iridarsenite (IrAs$_{2}$) by HSEsol -> volume 17.0 Å³/atom [measured: volume = 17.34 Å³/atom (diffraction)]
orthorhombic Ti$_{3}$Mo$_{13}$ in Amm2 by r2SCAN+rVV10 -> volume 15.5 Å³/atom
ScHfN2 in R-3m by r2SCAN meta-GGA -> volume 11.5 Å³/atom
tetragonal BiSc$_{4}$Te$_{3}$ in I4/mmm by r2SCAN meta-GGA -> volume 25.9 Å³/atom
Mg3HgO4 in Pmn21 by r2SCAN+rVV10 -> volume 13.0 Å³/atom
monoclinic SrGa$_{4}$Se$_{7}$ in Pc by r2SCAN+rVV10 -> volume 26.3 Å³/atom
orthorhombic Zr$_{3}$AlO in Cmcm by r2SCAN+rVV10 -> volume 17.1 Å³/atom
pyrochlore Sm$_{2}$Ti$_{2}$O$_{7}$ by r2SCAN meta-GGA -> volume 12.2 Å³/atom
Y3NiAl3Ge2 in P-62m by r2SCAN meta-GGA -> volume 19.3 Å³/atom [measured: volume = 19.31 Å³/atom (diffraction)]
triclinic MgAl$_{2}$Si$_{2}$O$_{8}$ in P$\bar{1}$ by r2SCAN+rVV10 -> volume 11.8 Å³/atom
Y4As3 in R-3m by r2SCAN+rVV10 -> volume 26.5 Å³/atom
sulvanite-type Cu$_{3}$NbSe$_{4}$ by HSEsol -> volume 22.4 Å³/atom
Y4Fe2InGe4 in C2/m by r2SCAN meta-GGA -> volume 20.4 Å³/atom
triclinic Cu$_{2}$ZnSiSeS$_{3}$ in P1 by HSE06 hybrid DFT -> volume 19.1 Å³/atom
Al2SbAs in I-42d by HSEsol -> volume 25.4 Å³/atom
orthorhombic CdTi$_{2}$O$_{5}$ in Cmcm by HSE06 hybrid DFT -> volume 14.6 Å³/atom
B20 PdGa, no spin by r2SCAN meta-GGA -> volume 14.8 Å³/atom [measured: PdGa (P213): volume = 14.68 Å³/atom (295 K, diffraction)]
KTi4O8 in I4/m by r2SCAN meta-GGA -> volume 11.7 Å³/atom
orthorhombic Ba$_{3}$GaN in Imma, no spin by rev-vdW-DF2 -> volume 32.2 Å³/atom
cubic NiRhBe$_{2}$ in Fm$\bar{3}$m by r2SCAN meta-GGA -> volume 9.6 Å³/atom
Ho6WO12 in R-3 by r2SCAN meta-GGA -> volume 13.2 Å³/atom [measured: volume = 13.48 Å³/atom (diffraction)]
monoclinic Ti$_{2}$V$_{2}$O$_{7}$ in C2/m by r2SCAN+U -> volume 12.1 Å³/atom
BaSr4O5 in C2/m by r2SCAN+rVV10 -> volume 17.8 Å³/atom
Ca2N in R-3m by r2SCAN meta-GGA -> volume 24.0 Å³/atom [measured: volume = 24.02 Å³/atom (298 K, diffraction)]
chalcopyrite CuGaS$_{2}$ in I$\bar{4}$2d by r2SCAN meta-GGA -> volume 18.6 Å³/atom [measured: volume = 18.72 Å³/atom (diffraction)]
tetragonal ordered Cs$_{0.5}$Rb$_{0.5}$SH in I4/m by r2SCAN+rVV10 -> volume 23.8 Å³/atom
monoclinic Li$_{2}$In$_{5}$ in C2/m by r2SCAN meta-GGA -> volume 22.7 Å³/atom
orthorhombic SiO$_{2}$ in P2$_{1}$2$_{1}$2$_{1}$ by r2SCAN meta-GGA -> volume 15.0 Å³/atom [measured: SiO2 (P3221): volume = 12.56 Å³/atom (diffraction)]
ZnAlAsS in Pca21 by r2SCANh -> volume 21.1 Å³/atom
monoclinic CsCOF$_{3}$ in P2$_{1}$/c by HSE06+D3 -> volume 18.0 Å³/atom
rhombohedral SrPb$_{3}$S$_{4}$ in R$\bar{3}$m by r2SCAN meta-GGA -> volume 27.0 Å³/atom
Sr9Bi3N2 in P-3m1 by r2SCAN+rVV10 -> volume 31.2 Å³/atom